Calculated properties

| Formula | Space group | lab value | Functional | Remark | Theoretical energy gap [eV] |
|---|---|---|---|---|---|
| VK2Cl4F2 | C2/m, #12 | - | r²SCAN+U | - | 1.75 |
| Rb2K3TlBr6 | C2/m | - | HSE06 hybrid DFT | - | 4.77 |
| PtMg3Y4 | P4/mmm, #123 | - | r2SCAN meta-GGA | - | 0.00 |
| Sr2ScZrO6 | P21/c | - | HSE06 hybrid DFT | - | 0.09 |
| BiSbTe3 | R3m, #160 | - | GW (G0W0 from r²SCAN) | - | 0.66 |
| Li2CdZnF6 | R3 | - | HSE06 hybrid DFT | - | 6.34 |
| Ba7Mn8V2O10F23 | Cmmm | - | r²SCAN+U | - | 0.00 |
| MoMgCsCl6 | P312, #149 | - | HSE06 hybrid DFT | - | 3.72 |
| InBiS3 | Ama2, #40 | InBiS3 (Pnma): band gap = 1.3 eV (film, 500 nm, optical absorption) | HSE06 hybrid DFT | - | 1.88 |
| Ti4MnSe8 | C2/m, #12 | - | HSE06 hybrid DFT | - | 0.00 |
| C12H32Br2CoO10 | P-1, #2 | - | HSE06 hybrid DFT | - | 4.87 |
| PuPbK2S4 | P2/m, #10 | - | HSE06 hybrid DFT | - | 0.98 |
| CaTl2NaCl5 | Cmc21, #36 | - | r²SCAN+rVV10 | - | 3.61 |
| C11H10F2O2 | P-1, #2 | - | HSE06 hybrid DFT | - | 3.29 |
| C6H18I4N2Pb | P21/c, #14 | - | HSE06 hybrid DFT | - | 2.80 |
| Ra4NaB3N6 | Im-3m, #229 | - | r2SCAN meta-GGA | - | 1.93 |
| C4H6N2O3 | P212121, #19 | - | HSE06 hybrid DFT | - | 4.93 |
| TiLi3NaSe4 | P-43m, #215 | - | HSE06 hybrid DFT | - | 3.15 |
| NpSrO4 | C2/m, #12 | - | HSE06 hybrid DFT | - | 2.66 |
| EuBa2Cl7 | P21/c, #14 | - | HSE06 hybrid DFT | - | 1.93 |
| YAgTe2 | Amm2 | - | HSE06 hybrid DFT | - | 0.00 |
| C7H14ClN10O6Sm | P-1, #2 | - | HSE06 hybrid DFT | 4f levels left out | 5.34 |
| PuNiBaO6 | C2/c, #15 | - | r²SCAN+U | - | 1.13 |
| W2ZnO6 | Cc, #9 | - | HSE06 hybrid DFT | - | 0.51 |